Simulation summary

SCAN+rVV10 gives a neutral Ga vacancy (site 6 of 6) in InGa6P7 (R3m) (42-atom cell, from the pure elements) (remark: doubtful: it includes the strain energy of another functional's geometry) a formation energy of 4.6 eV.

r2SCAN+D3(BJ)-ATM predicts that Mg2CdZn2S5 (I-4m2) has a theoretical band gap of 2.9 eV.

PET-MAD-S 1.6+D3(BJ) (machine-learned potential) predicts that AlAsSiS (P3m1) has an elastic constant C44 of 11.05 GPa and a Poisson's ratio (Hill average) of 0.243.

DFT (PBEsol) gives Zn substituting for Ag in ScAg2In (Fm-3m) (1 in 16) a density of states within about 0.4 eV of the Fermi level of 0.367 states/eV per atom.

r2SCAN+SOC gives Tl at the In position in Mg-In-Bi compound MgIn₂Bi (P4/mmm) (1 out of 16) a density of states within about 0.4 eV of the Fermi level of 0.408 states/eV per atom.

When Fe0.2Co0.8 (alloy) is measured, the saturation moment per atom is 1.95 μB. DFT-LDA gives FeCo4 (I4/m) a magnetic moment of 1.9 μB per atom.

vdW-DF3-opt2 predicts that a neutral Nb-on-Mg antisite in MgNbPt2 (P4/mmm) (32-atom cell, from the pure elements) (remark: doubtful: it includes the strain energy of another functional's geometry) has a formation energy of 1.6 eV.

EV93 gives As at the Si position in wadsleyite (magnesium orthosilicate) (Imma) (1 out of 4) a net spin moment of the cell of 0.998 μB and a largest spin moment on one atom of 0.258 μB.

HSEsol gives the (112̄0) face of rubidium scandium mercury bromide RbScHgBr₆ (P312) (14.1-Å-thick slab) (remark: doubtful: it includes the strain energy of another functional's geometry) a surface energy of 0.1 J/m².

In the lab, PtAl2 (Fm-3m) shows a formation enthalpy of -252 kJ/mol (quoted from the de Boer and Pretorius compilations). HSE06 hybrid DFT predicts that fluorite-type platinum dialuminide (Fm3̄m) (remark: doubtful: it includes the strain energy of another functional's geometry) has a formation energy of -1.0 eV per atom.

PET-OMat-S (machine-learned potential) gives the Mo-Co compound Mo₃Co₅ (Cmmm) a shear modulus (Hill average) of 106.9 GPa, a Young's modulus (Hill average) of 278.4 GPa, a highest zone-centre vibration of the computed cell of 259.5 cm⁻¹, a Poisson's ratio (Hill average) of 0.302, a longitudinal speed of sound in a polycrystal of 6.187 km/s and a transverse speed of sound in a polycrystal of 3.295 km/s.

DFT-LDA gives Ga₂PoSe₄ (I4/m) a hole mass (harmonic mean over directions) of 0.760 m_e.

DFT (PBEsol) predicts that the (112̄0) face of magnesium scandium manganese oxide MgSc₂MnO₆ (R3̄) (7.9-Å-thick slab) has a surface energy of 1.3 J/m².

r2SCAN meta-GGA predicts that Ru2Co3Ni2 (R3m) has a formation energy of 0.2 eV per atom.

LAK predicts that CaMg11Pd (C2/m) has a density of states within about 0.4 eV of the Fermi level of 0.430 states/eV per atom.

r2SCAN meta-GGA predicts that the Ir-In-Al compound Ir₃InAl₂ (P4/mmm) has a lattice constant a of 2.988 Å and a lattice constant c of 9.781 Å.

r2SCAN+SOC gives the niobium tungsten germanide Nb₄WGe₃ (I4/mcm) a density of states within about 0.4 eV of the Fermi level of 0.522 states/eV per atom.

rVV10 gives Zn at the Mo position in molybdenite (molybdenum disulphide) (P6₃/mmc) (1 out of 18) (remark: doubtful: the moment doesn't fit the electron count, so bands are partly filled on this k-mesh) a net spin moment of the cell of 1.655 μB and a largest spin moment on one atom of 0.171 μB.

DFT (PBEsol) predicts that neutral N in an interstitial position in Nb-In compound Nb₁₅In (Pm3̄m) (simulation box of 32 atoms) has a density of states within about 0.4 eV of the Fermi level of 0.999 states/eV per atom.

r2SCAN+SOC gives La4InCl5 (C2/m) a density of states within about 0.4 eV of the Fermi level of 0.518 states/eV per atom.

vdW-DF3-opt1 gives the titanium niobium carbide TiNb₄C₄ (I4/m) a volume of 12 Å³ per atom.

HISS predicts that the (001) face of Sc-Ag-Ga compound Sc₃Ag₂Ga₄ (C2/m) (21.8-Å-thick slab) has a work function of 4.2 eV.

DFT-LDA gives the (100) face of CSi₇ (I4̄2m) (10.3-Å-thick slab) (remark: doubtful: it includes the strain energy of another functional's geometry) a surface energy of 1.8 J/m².

HSE06 hybrid DFT gives the (010) face of W-Pt compound WPt₂ (Immm) (7.9-Å-thick slab) a theoretical band gap of 0.0 eV.